Simulation summary

MoPt2-type VPt2 (Immm)
functional: r²SCAN
volume: 14.4 Å3/atom
observed: volume = 14.39 Å³/atom (diffraction)

PdAl (P213), +1.5% shear strain between [110] and [001]
functional: MACE-MPA-0 (machine-learned potential)
wavenumber of the lowest-lying optical phonon at the Brillouin zone centre (negative if imaginary): 103.9 cm^-1

triclinic AsGaIn2PSb (P1)
functional: PBEsol
volume: 27.2 Å3/atom

monoclinic Br2CdClRb (P21/m)
functional: LAK
theoretical energy band gap: 3.83 eV

infinite-layer SrCuO2 (P4/mmm)
functional: optPBE-vdW
E_f: -1.95 eV per atom

NaLaRuH6 (F-43m)
functional: PBEsol
wavenumber of the lowest-lying optical phonon at the Brillouin zone centre (negative if imaginary): 157.8 cm^-1
direction-averaged optical dielectric constant: 5.547
n_∞ (orientational average): 2.355
Δn (n_e − n_o): 0.000

B20 GeMn
functional: WC
net magnetization: 0.99 μB per atom
observed: saturation moment per atom = 0.95 μB (B20, in a saturating field, 5 K, approximate; field-induced technical saturation above about 13 T, helimagnet, magnetization curves)

cubic Ba2MgO6Se (Fm-3m)
functional: PBEsol
G_Hill: 80.89 GPa
E_VRH: 200.9 GPa
elastic stiffness constant C11: 203.9 GPa
elastic stiffness constant C12: 92.59 GPa
elastic stiffness constant C44: 104.0 GPa

AlPS4 (I-4)
functional: PBEsol
elastic stiffness constant C13: 23.67 GPa
elastic stiffness constant C33: 40.74 GPa
elastic stiffness constant C44: 27.05 GPa
Hill-averaged Poisson ratio: 0.230
longitudinal sound velocity v_l (polycrystalline): 4.448 km/s
aggregate shear-wave velocity V_S: 2.635 km/s

tetragonal S2Sn (P42/nmc)
functional: rev-vdW-DF2
wavenumber of the lowest-lying optical phonon at the Brillouin zone centre (negative if imaginary): 38.81 cm^-1
Tr(κ_L)/3 at 300 K: 7.693 W/m-K
lattice thermal conductivity perpendicular to the c axis at 300 K: 11.16 W/m-K
κ_L,c(300 K): 0.750 W/m-K
isotropic average of the lattice thermal conductivity tensor at 300 K in the absence of isotopic disorder: 7.902 W/m-K
observed: S2Sn (P-3m1): thermal conductivity = 3.45 W/(m K) (nanostructure, 16 nm, in the basal plane, 295 K, microfabricated thermoelectric measurement platform)

rhombohedral AgCoNbNi3 (R3m)
functional: MACE-MPA-0 (machine-learned potential)
volume: 12.9 Å3/atom

rhombohedral BaCu2Li (R3m)
functional: r²SCAN
density of electronic states g(E) within roughly 0.2 eV on either side of the Fermi level: 0.619 states/eV per atom
average v_F: 3.505 10⁵ m/s
Drude ħω_p (rms average over x, y and z): 3.584 eV
ħω_p,ab: 4.089 eV
unscreened plasma frequency along c: 2.254 eV
ρ × λ (directional average): 17.97 10⁻¹⁶ Ω m²

NbCuZn (P-6m2)
functional: revTPSS
density of electronic states g(E) within roughly 0.2 eV on either side of the Fermi level: 0.630 states/eV per atom
average v_F: 3.309 10⁵ m/s

tetragonal AuP2Si (P-4m2)
functional: PBEsol
elastic stiffness constant C13: 90.50 GPa
elastic stiffness constant C33: 172.7 GPa
elastic stiffness constant C44: 54.49 GPa
Drude ħω_p (rms average over x, y and z): 3.484 eV
ħω_p,ab: 3.801 eV
unscreened plasma frequency along c: 2.744 eV

tetragonal CuTaZn2 (P4mm)
functional: PBEsol
wavenumber of the lowest-lying optical phonon at the Brillouin zone centre (negative if imaginary): 111.5 cm^-1
ab-plane electron-phonon resistivity at 300 K: 9.802 μΩ cm
phonon resistivity ρ_ph parallel to c at T = 300 K: 17.20 μΩ cm
EPC constant λ: 0.360
300 K electron mean free path: 10.04 nm

tetragonal ScYZn6 (P4/mmm)
functional: optB88-vdW
volume: 17.1 Å3/atom

trigonal Cl6CsGeTl (P312)
functional: r²SCAN
theoretical energy band gap: 1.80 eV

orthorhombic NaO2PPtS2 (Ima2)
functional: LDA
remark: doubtful: it includes the strain energy of another functional's geometry
E_f: -1.18 eV per atom

HfTi2GeC4 (P3m1)
functional: BEEF-vdW
E_f: -0.09 eV per atom

orthorhombic CN4Sn2 (Aea2), +2.4% uniaxial strain along [001], other dimensions held
functional: PBEsol
remark: without LO-TO splitting
ω_max(Γ): 2159 cm^-1

LuNbO4 (Cmcm)
functional: optB86b-vdW
electron effective mass m*: 0.92 m_0

trigonal MoNbW (P3m1)
functional: LDA
density of electronic states g(E) within roughly 0.2 eV on either side of the Fermi level: 0.491 states/eV per atom
average v_F: 7.878 10⁵ m/s

trigonal Al2BaGa2O8Sr (P-3)
functional: r²SCAN+SOC
volume: 14.1 Å3/atom

α-SSn (Pnma), -1% biaxial strain in the (100) plane
functional: LDA
theoretical energy band gap: 0.39 eV
observed: unstrained SSn (orthorhombic, Pnma): band gap = 1.1 eV (approximate)

ZrTaSi (Fmmm)
functional: r²SCAN
theoretical energy band gap: 0.00 eV

monoclinic HfPt2Se8Sn (P2/m), +2.4% uniaxial strain along [100], other dimensions held
functional: TASK
theoretical energy band gap: 0.70 eV

triclinic Cs2Hg3S8Ti2 (P-1)
functional: MACE-MPA-0 (machine-learned potential)
volume: 31.4 Å3/atom

monoclinic HfMgO5Si (C2/c)
functional: r²SCAN
electron effective mass m*: 0.48 m_0

monoclinic Al2InN4Sc (P2/m)
functional: WC
remark: doubtful
electron effective mass m*: 0.56 m_0

ZnS (P3m1), +1.6% biaxial strain in the (0001) plane
functional: SevenNet-l3i5 (machine-learned potential)
strain energy: 4.323 meV per atom
avg. in-plane stress (+ = tension): 2.086 GPa

hexagonal BaPtTe (P63/mmc)
functional: PET-OMAD-S (machine-learned potential)
volume: 28.2 Å3/atom

Mg2Zn3S2Te3 (R3m)
functional: HSE06
theoretical lowest direct band-gap energy E_dir: 1.600 eV
hole effective mass (harmonic mean over directions): 0.333 m_0